Formula & Symmetry & Case & Theory & Remark & Result & experiment \\
\hline
ZnIn₂SnP₄ & Pmm2 & - & HSE06 & - & energy relative to the I-42m order 29.04 meV/atom & - \\
Zn₃Al₂S₅Se & R3 & biaxial ε_∥ = +1%, (0001) plane & PBEsol & - & volume 21.1 Å³/atom & - \\
LaIrSbO₆ & P312 & fixed LaTaSbO₆ cell & LAK & - & magnetic moment 0.11 μB/atom & - \\
Cd₂SnMg₂Se₅ & I4mm & - & MACE-MPA-0 (machine-learned potential) & - & volume 23.5 Å³/atom & - \\
InAl₂ & P-3m1 & biaxial ε_∥ = -3%, (0001) plane & WC & - & lowest optical phonon at the zone centre (negative if imaginary) 32.46 cm⁻¹ & - \\
MgCu2SiSSe3 & Cm & - & PBEsol & - & theoretical smallest direct gap 0.992 eV & - \\
MoWO₅ & Amm2 & - & GAM & doubtful: it includes the strain energy of another functional's geometry & formation energy -1.55 eV/atom & - \\
Ni4InGa5 & Cm & - & r²SCAN & doubtful: it includes the strain energy of another functional's geometry & formation energy -0.39 eV/atom & - \\
HfTaS₂Se₂ & P-3m1 & - & r2SCAN+rVV10 & - & density of states within about 0.2 eV of the Fermi level 0.397 states/eV per atom; shear modulus (Hill average) 28.28 GPa; Young's modulus (Hill average) 68.71 GPa; elastic constant C11 145.9 GPa; elastic constant C12 30.52 GPa; elastic constant C13 9.19 GPa & - \\
SnGe12Pb3 & Pm & - & PET-OMat-S (machine-learned potential) & - & shear modulus (Hill average) 26.68 GPa; Young's modulus (Hill average) 67.34 GPa; Poisson's ratio (Hill average) 0.262; longitudinal speed of sound in a polycrystal 3.728 km/s; transverse speed of sound in a polycrystal 2.116 km/s; elastic Debye temperature 230.5 K & - \\
Hf2TiSiO8 & Cmm2 & -1% biaxial strain in the (001) plane & SevenNet-0 (machine-learned potential) & - & energy relative to the unstrained cell 2.373 meV/atom; mean in-plane stress, positive in tension -3.497 GPa & - \\
ScO₂ & C2/m & biaxial ε_∥ = +2.4%, (001) plane & r2SCAN+D3(BJ) & - & electron effective mass 1.70 m_e & - \\
Ba₄Ir₂AuZn & P-6m2 & - & r²SCAN & - & density 6.519 g/cm³; mean distance to the nearest neighbour 2.973 Å; lattice constant a 4.535 Å; lattice constant c 17.11 Å; mean distance from the Ir site to its 3 nearest neighbours 2.618 Å & - \\
Ba₂Ir₂Al₇Tl & P2/m & - & MACE-MPA-0 (machine-learned potential) & - & volume 22.9 Å³/atom & - \\
Hf₄C₂AsSe & P-6m2 & - & WC & - & theoretical band gap 0.00 eV & - \\
In5GaN5As & Cm & -2% biaxial strain in the (001) plane & GFN1-xTB (tight binding) & - & volume 17.3 Å³/atom & - \\
Mn₃Pt & P-4m2 & biaxial ε_∥ = +3%, (100) plane & PBEsol & - & volume 13.0 Å³/atom & unstrained Mn3Pt (Pm-3m): volume = 14.08 Å³/atom (diffraction) \\
Y₂ZnSnO₆ & C2/m & at a pressure of 2.5 GPa & r²SCAN & - & volume 12.2 Å³/atom & - \\
TiMn2Fe5 & I4/mmm & at 5 GPa & LDA & doubtful & magnetocrystalline anisotropy (positive for an easy axis) 0.020 meV/atom; magnetocrystalline anisotropy per volume (positive for an easy axis) 0.313 MJ/m³; orbital moment of the most magnetic element 0.027 μB & - \\
Sc4Sb2BiP & P-3m1 & - & MACE-MPA-0 (machine-learned potential) & - & volume 24.2 Å³/atom & - \\
Zn₆S₂Te₃Se & P1 & at a pressure of 4 GPa & r2SCANh & - & theoretical smallest direct gap 2.481 eV & - \\
LiAlO₂ & P6₃/mmc & at a pressure of 12 GPa & GLLB-SC & - & theoretical smallest direct gap 8.011 eV & - \\
rutile TiO2 & P42/mnm & - & PBEsol & - & theoretical band gap 1.87 eV & band gap = 3.05 eV (rutile) \\
CeAu₂Ga₂ & I4/mmm & - & PBEsol & - & lattice constant a 4.409 Å; density 11.38 g/cm³; mean distance to the nearest neighbour 2.659 Å & - \\
ZnIn4P4Se & R3m & - & revTPSS & - & theoretical smallest direct gap 0.667 eV & - \\
Sr₂MnWO₆ & P2₁/c & biaxial ε_∥ = +1.6%, (100) plane & PBEsol+DMFT & not the ground state & largest lasting moment of a d shell in the paramagnet 4.810 μB; largest instantaneous moment of a d shell 4.830 μB & - \\
FeCo₃Pt₃ & Cm & - & PBEsol & - & magnetic moment 1.28 μB/atom & - \\
La2Y3PdPt & P-1 & +1.5% biaxial strain in the (001) plane & r²SCAN & - & volume 28.9 Å³/atom & - \\
NiCu₂Mn₂O₆ & R3 & - & AM05 & - & magnetic moment 0.18 μB/atom & - \\
Nb₂Ni & Fmmm & - & PET-OMat-S (machine-learned potential) & - & bulk modulus 176 GPa & - \\
Cu₂ZnSnSe₄ & I-42m & - & B3PW91 & - & theoretical smallest direct gap 0.881 eV & Cu2ZnSnSe4 (I-4): band gap = 1.0 eV \\
SnNi₃S₄ & P-43m & - & r²SCAN & - & bulk modulus 53 GPa & - \\